beta-SiC, under uniaxial strain of -0.5% in the [001] direction; SCAN (remark: without LO-TO splitting); highest optical phonon frequency at Γ 793 cm-1 [measured: unstrained SiC (3C (zinc blende), F-43m): highest zone-centre phonon = 797.5 cm⁻¹ (292 K, FTIR reflectance)]
Cd4SSe2Te (P3m1); PBE; Hill-averaged shear modulus GH 13.99 GPa; Hill Young's modulus EH 37.90 GPa; C11 62.92 GPa; C12 36.17 GPa; C13 30.19 GPa; C33 71.80 GPa
ordered In0.75Al0.25P (Cm, no. 8), under uniaxial strain of -2.4% in the [001] direction; vdW-DF-cx; ΔE vs. the undeformed cell 3.981 meV per atom; uniaxial tensile stress (negative in compression) -2.120 GPa
ZrTiGe2Si2 (C2, no. 5); r2SCAN; shortest bond length from Si to its first coordination sphere 2.623 Å; distance from Si to its farthest first-shell neighbor 3.368 Å
ThCo2Sn2 (P4/nmm, no. 129), non-spin-polarized; PBEsol; DOS near EF (about ±0.2 eV) 1.093 states/eV per atom; total energy with respect to the ferromagnetically initialised solution 20.71 meV per Co atom
CoNi2Pd (Cmmm, no. 65); PBEsol; DOS near EF (about ±0.2 eV) 1.419 states/eV per atom; ⟨vF⟩ 2.365 10⁵ m/s; spin polarization around the Fermi energy -77.36 %; largest on-site spin moment 1.949 μ_B
C15 ZrV2; revPBE; DOS near EF (about ±0.2 eV) 1.862 states/eV per atom
MnV (Pm-3m); PBE; DOS near EF (about ±0.2 eV) 0.359 states/eV per atom; ⟨vF⟩ 5.097 10⁵ m/s; Hill-averaged shear modulus GH 121.7 GPa; Hill Young's modulus EH 312.8 GPa; C11 491.3 GPa; C12 119.1 GPa
ScInGaN3 (P3m1, no. 156), under uniaxial strain of +1.5% in the [1-100] direction; PET-MAD-S 1.6 (machine-learned potential); cell volume per atom 14 Å³/atom
LiNb2O5 (Cmmm, no. 65), under uniaxial strain of +0.75% in the [010] direction; optB88-vdW; DOS near EF (about ±0.2 eV) 0.215 states/eV per atom; ΔE vs. the undeformed cell 0.682 meV per atom; uniaxial tensile stress (negative in compression) 1.725 GPa
ordered Al0.75In0.25P (Amm2, no. 38), under uniaxial strain of +2.25% in the [100] direction; PBE; cell volume per atom 22 Å³/atom
TiWAl6 (P4/mmm, no. 123); PW91; ΔEf -0.3 eV per atom
BaIn2Si2 (P4mm); PET-OMat-S (machine-learned potential); lowest optical-branch frequency at the BZ center (negative for an imaginary mode) 51.40 cm-1
SrPdZnGe2 (I-4m2); SCAN (remark: doubtful: it includes the strain energy of another functional's geometry); ΔEf -0.6 eV per atom
Zn2Te3O8 (C2/c), +3% biaxial strain in the (001) plane; LAK (remark: doubtful); electron effective mass 1.08 m₀
Co2Rh (I4/mcm, no. 140), at the lattice parameters of Co2Cu; vdW-DF-C09; magnetic moment per atom 1.2 μB/atom
ordered W0.5Mo0.5S2, freestanding sheet, at the lattice parameters of WMoSe4; PBE; ionization potential 5.6 eV
Li2CoMn3O8 (R3m, no. 160), +0.5% (0001) biaxial strain; PBEsol+U; magnetic moment per atom 0.4 μB/atom
Y3Ga4N7 (C2/m, no. 12); PET-OMat-S (machine-learned potential); lowest optical-branch frequency at the BZ center (negative for an imaginary mode) -271.1 cm-1
YTaO4 (I-4m2); PBE; ΔEf -3.2 eV per atom [measured: YTaO4 (M' monoclinic, P2/c): formation enthalpy = -2067 kJ/mol, or -3.571 eV/atom (powder, 298 K, oxide melt solution calorimetry with literature oxide enthalpies)]
MgZn2O3 (Cmc21, no. 36), ordered, space group Cmc21, 44% unlike pairs; mBJ; calculated band gap Eg 3.2 eV [measured: MgZn2O3 (alloy, P63mc): band gap = 3.99 eV (film, optical transmission)]
PbCaTi2O6 (P4/mmm, no. 123); PBEsol; hole effective mass (harmonic mean over directions) 0.470 m₀
FeCoB2 (Pmc21, no. 26), -3.6% (001) biaxial strain; PET-OMat-S (machine-learned potential); cell volume per atom 8 Å³/atom
KYSn2O6 (P4/mmm, no. 123); PBEsol; bulk modulus B 159 GPa